crystal; space group; system; functional; theoretical band gap [eV]; observed
Zn3TeO6; R3; -; DD-r2SCANH with spin-orbit coupling; 4.31; -
Na2MgH4; I4/mmm; -; DD-r2SCANH; 6.12; -
LuAlCO; P3m1; -; HSE06; 2.18; -
Ba4ZnTiTa2O12; P4/mmm; -; GW (G0W0@r2SCAN); 3.47; -
BiS2; C2/m; -; HSE06; 1.69; optical gap 1.1 eV (at an unstated temperature, by UV-Vis-NIR spectroscopy)
YAgS2; P-3m1; -; r2SCAN+rVV10; 1.70; -
Li2BiCuI6; R3; -; HSE06; 3.14; -
RbPt2B2; I4/mmm; -; r²SCAN; 0.00; -
KAg2Cl3; Immm; -; HSE06; 2.69; -
KAuS; Cmcm; start: HSE06; G0W0@HSE06 with spin-orbit coupling; 3.71; -
CsPbF3; R3c; -; G0W0 with spin-orbit coupling; 5.30; -
LaBN2; R-3m; -; r²SCAN; 3.10; -
Na3AlP2; Ibam; -; DD-r2SCANH; 2.74; -
Ba2LuSbO6; Fm-3m; -; HSE06; 5.50; -
Pd2SBr2; I41/amd; -; HSE06; 1.96; -
KWB3O8; P1; -; r²SCAN; 3.28; -